Computed values

When SrBiO2I (Cmcm) is measured, the volume is 22.80 Å³/atom (diffraction). GGA-PBEsol predicts that SrBiO2I [Cmcm] has a volume per atom of 22.5 Å³ per atom.

Experimentally, WS2 (R3m) has an ionisation energy of 5.74 eV (film, 1 layer). r²SCAN predicts that an ultrathin sheet of hexagonal WS2 (tungsten disulfide) [No. 194] (thickness of 3 layers) has a VBM depth below vacuum of 5.29 eV.

r²SCAN gives a neutral hafnium antisite on the tantalum site (HfTa) in tetragonal HfTaC2 [No. 123] (supercell size: 32 atoms) an average displacement of first-nearest-neighbor atoms away from the defect site of 0.029 Å and a maximum atomic displacement in the host lattice of 0.034 Å.

PBE0@PBE gives an ultrathin sheet of rhombohedral SnBiSbS4 [No. 160] (layer number N = 1) (remark: doubtful) a CBM depth below vacuum of 4.81 eV.